First-principles data

We ran PET-OMat-S (machine-learned potential) on Li2Cu3Ni3 [Fmmm] (remark: doubtful: the cell and its end members may not have kept one structure) and found that its excess enthalpy over a mechanical mixture of Pm-3m LiCu3 and Pm-3m LiNi3 is 7.482 meV/atom. We ran r2SCAN on PtRh4Ti5 [P4/mmm] (remark: without LO-TO splitting) and found that its ω_max(Γ) is 291 cm-1. We ran HSE06 on K3AgZn2Se4 [Cm] (remark: doubtful) and found that its direction-averaged hole mass mh (harmonic mean) is 4.757 m_0. When K2PoI6 [I4/m] is calculated with MVS, the calculated minimum vertical band gap is 2.664 eV. We ran r2SCAN on Hf2ZrGeO8 [I-4] and found that its V/N is 10.9 Å3/atom. We ran LDA on Lu2C3N6 [R32] and found that its calculated band gap Eg is 3.49 eV. We ran PBEsol on CsBa2TlI6 [R3] and found that its direction-averaged hole mass mh (harmonic mean) is 2.497 m_0, its modulus of rigidity (Hill average) is 2.61 GPa, its aggregate Young's modulus Y (VRH) is 7.31 GPa, its single-crystal elastic constant C11 is 17.77 GPa and its single-crystal elastic constant C12 is 12.93 GPa. We ran r2SCAN on BaWP3 [C2/m] and found that its ΔHf is -0.47 eV/atom. We ran vdW-DF on HfV2Si6 [C222] and found that its ΔHf is -0.23 eV/atom. When Y2ZnSb4 [P-4m2] is calculated with PBEsol, the near-Fermi-level density of states (DOS, window half-width ≈ 0.2 eV) is 0.337 states/eV per atom, the modulus of rigidity (Hill average) is 36.59 GPa, the aggregate Young's modulus Y (VRH) is 92.88 GPa, the single-crystal elastic constant C11 is 123.5 GPa, the single-crystal elastic constant C12 is 58.91 GPa and the single-crystal elastic constant C13 is 47.48 GPa. We ran PBEsol on InAlPSb [P2221] (on the lattice of InAlAsSb) and found that its average nearest-neighbor distance is 2.567 Å and its average distance from the P site to its 4 nearest neighbors is 2.556 Å. We ran PET-MAD-S 1.6 (machine-learned potential) on Li2LaPd2 [Fmmm] and found that its V/N is 19.4 Å3/atom. When CdZn5SSe5 [Cm] (+3.6% shear strain between [001] and [010]) is calculated with r2SCAN, the min. optical phonon freq. at Γ (imag. as negative) is 39.48 cm-1. We ran LDA+U on CoPSe [P213] and found that its V/N is 13.8 Å3/atom. We ran LDA on HfTe [I41md] and found that its energy relative to the P-6m2 phase is 23.03 meV/atom. We ran PBEsol on MgZrTiO5 [Cmc21] and found that its total (electronic + ionic) dielectric constant is 21.5. When YScCu2O4 [P-3m1] is calculated with r2SCAN, the min. optical phonon freq. at Γ (imag. as negative) is 44.03 cm-1, the average ε∞ is 5.085, the polarization-averaged long-wavelength refractive index is 2.255 and the optical anisotropy Δn (ne − no) is -0.171. We ran HSEsol on delafossite AgInO2 [R-3m] (+2.4% uniaxial strain along [1-100]) and found that its calculated band gap Eg is 1.61 eV. Experiment gives unstrained AgInO2 (3-layer polytype, R-3m) a band gap of 2.1 eV (powder, diffuse reflectance). We ran PBEsol on LiSc2O3H [Immm] and found that its polycrystalline shear wave velocity is 5.200 km s⁻¹ and its Debye temperature from elastic wave velocities is 839.0 K. We ran HSE06 on Nb2Cr3Mo [R-3m] (-1% biaxial strain in the (0001) plane) and found that its min. optical phonon freq. at Γ (imag. as negative) is 162.6 cm-1. We ran PET-OMAD-S (machine-learned potential) on Sc4CS3 [I4/mmm] and found that its ΔHf is -1.70 eV/atom. We ran HSE06 on LiZn2GaSe4 [I-42m] and found that its calculated minimum vertical band gap is 2.696 eV. We ran HSE06 on Ga4B2PSb5 [P3m1] and found that its conduction-band effective mass is 0.16 m_0. We ran LDA on Na2HgSiS4 [I-42m] (-4.5% uniaxial strain along [110], other dimensions held) and found that its calculated band gap Eg is 1.31 eV. We ran r2SCAN on Be2Cd3STe4 [Imm2] and found that its length of lattice vector a is 4.245 Å, its length of lattice vector b is 21.19 Å, its length of lattice vector c is 6.112 Å, its mass density is 5.425 g/cm3, its average nearest-neighbor distance is 2.456 Å and its minimum first-shell coordination distance d_min of Cd is 2.627 Å. We ran PBEsol on B4PAs2Sb [Pmm2] (remark: doubtful) and found that its total (electronic + ionic) dielectric constant is 10.6. When Ti3Pt3PbSi2 [Imm2] (on the lattice of Ti3Pt3GeSi2) is calculated with BEEF-vdW, the calculated band gap Eg is 0.91 eV. When ZrAuCu4 [F-43m] is calculated with PET-MAD-S 1.6 (machine-learned potential), the V/N is 13.7 Å3/atom. When arsenic(III) oxychloride [P4/nmm] is calculated with SevenNet-0+D3(BJ) (machine-learned potential), the modulus of rigidity (Hill average) is 18.23 GPa, the aggregate Young's modulus Y (VRH) is 47.30 GPa, the single-crystal elastic constant C11 is 145.1 GPa, the single-crystal elastic constant C12 is 106.5 GPa, the single-crystal elastic constant C13 is 10.81 GPa and the single-crystal elastic constant C33 is 15.55 GPa. We ran PBEsol on TiCr5 [C2/m] and found that its V/N is 11.8 Å3/atom. When yttrium orthoniobate [F-43m] is calculated with r2SCAN+D3(BJ) (remark: without LO-TO splitting), the ω_max(Γ) is 961 cm-1. Measurements on YNbO4 (M fergusonite (monoclinic), C2/c) find a highest zone-centre phonon of 832 cm⁻¹ (Raman-active modes only, Raman spectroscopy). When Cu8Co [I4/mmm] (on the lattice of Cu8Al) is calculated with optPBE-vdW, the magnetic moment is 0.15 μ_B/atom.